Simulation summary

NbSe4Y in I41/a, at 6 GPa; HSE06; volume 24 Å^3/atom
BSn3Zr5 in P63/mcm, +0.5% uniaxial strain parallel to [1-100]; PBEsol; electronic DOS in a window of about ±0.4 eV centered on the Fermi energy 0.589 states/eV per atom; total energy per atom referenced to zero strain 0.290 meV per atom; uniaxial stress σ (positive in tension) 1.044 GPa
ScOF in Pmmn; rev-vdW-DF2 (remark: doubtful); orientationally averaged effective hole mass (harmonic average) 1.407 mₑ
ordered Ta0.5Nb0.5C in P2/m, atomic ordering with P2/m symmetry; r2SCAN; volume 11 Å^3/atom
Co3PtS4Se4 in C2/m, in the Co3NiSe4S4 lattice; rVV10; electronic DOS in a window of about ±0.4 eV centered on the Fermi energy 0.648 states/eV per atom
Ga3Al3P4N2 in P3m1; PBEsol; E_form -0.4 eV per atom
CrOsRu4Ta6 in Immm; PET-OMAD-S (machine-learned potential); volume 15 Å^3/atom
Hf5Zn3 in P4/mmm; MACE-MPA-0 (machine-learned potential); E_form -0.2 eV per atom
CaPb2Te3 in P-3m1; PBEsol; lowest optical-branch frequency at the BZ center (negative for an imaginary mode) 47.77 cm-1
CrN6Nb3Ti2 in P3m1; PBEsol+DMFT; largest screened d-shell local moment in the paramagnetic phase 2.052 Bohr magnetons; largest instantaneous d-shell moment m_inst 2.537 Bohr magnetons
wurtzite gallium arsenide in P63mc, biaxially strained by -1.5% in the (11-20) plane; PBEsol; orientationally averaged effective hole mass (harmonic average) 0.103 mₑ; total energy per atom referenced to zero strain 5.148 meV per atom; ⟨σ∥⟩ (tension positive) -2.336 GPa [experimental value: unstrained GaAs (F-43m): hole mass 0.5 m_e (averaged)]
ordered ZnS0.5Se0.5 in R3m; LDA; calculated VBM–CBM gap 1.3 eV
ordered Hf0.5Zr0.25Ti0.25O2 in P-42m, biaxially strained by +1% in the (001) plane; r2SCAN; total energy per atom referenced to zero strain 2.744 meV per atom; ⟨σ∥⟩ (tension positive) 4.581 GPa
ordered NbGa0.75Al0.25 in Pmm2; PET-OMat-S (machine-learned potential) (remark: without LO-TO splitting); ω_max(Γ) 405 cm-1
CsTaO3 (cesium tantalate) in Pm-3m; r2SCAN+SOC; volume 14 Å^3/atom
MoReS2Se2 in R3m; r2SCAN+D3(BJ); E_form -0.6 eV per atom
InBi (indium bismuthide) in P-6m2, -2% uniaxial strain parallel to [0001]; HSE06; mean Fermi velocity ⟨vF⟩ 11.91 10⁵ m/s; uniaxial stress σ (positive in tension) -2.225 GPa
FeSi in Pm-3m, +0.5% biaxial strain in the (111) plane; vdW-DF3-opt2 (remark: doubtful: the k-mesh, or the interpolation on it, may be too coarse); electronic DOS in a window of about ±0.2 eV centered on the Fermi energy 0.367 states/eV per atom; mean Fermi velocity ⟨vF⟩ 1.710 10⁵ m/s
GaIn2Mg in I-4m2; LDA; volume 22 Å^3/atom
InSbSe2 in R-3m; PET-OMat-S (machine-learned potential) (remark: without LO-TO splitting); ω_max(Γ) 144 cm-1
H8Si in I-4m2, at 0.5 GPa; PET-OMAD-S+D3(BJ) (machine-learned potential); volume 9 Å^3/atom
HfPt7 in I4/mmm; MACE-MPA-0 (machine-learned potential); elastic modulus C44 86.71 GPa; Poisson's ratio (Voigt–Reuss–Hill average) 0.354; aggregate compressional wave velocity VP 4.103 km s⁻¹; shear sound speed (polycrystalline) 1.948 km s⁻¹; ΘD (elastic) 258.9 K
CdO (cadmium oxide) in Fm-3m; MS2; volume 13 Å^3/atom [experimental value: volume 12.94 Å³/atom (diffraction)]
ZnAs2Te in R3m, +1% biaxial strain in the (0001) plane, other dimensions held; HSE06+D3; calculated smallest direct gap 1.105 eV; orientationally averaged effective hole mass (harmonic average) 0.267 mₑ; total energy per atom referenced to zero strain 1.910 meV per atom; ⟨σ∥⟩ (tension positive) 1.305 GPa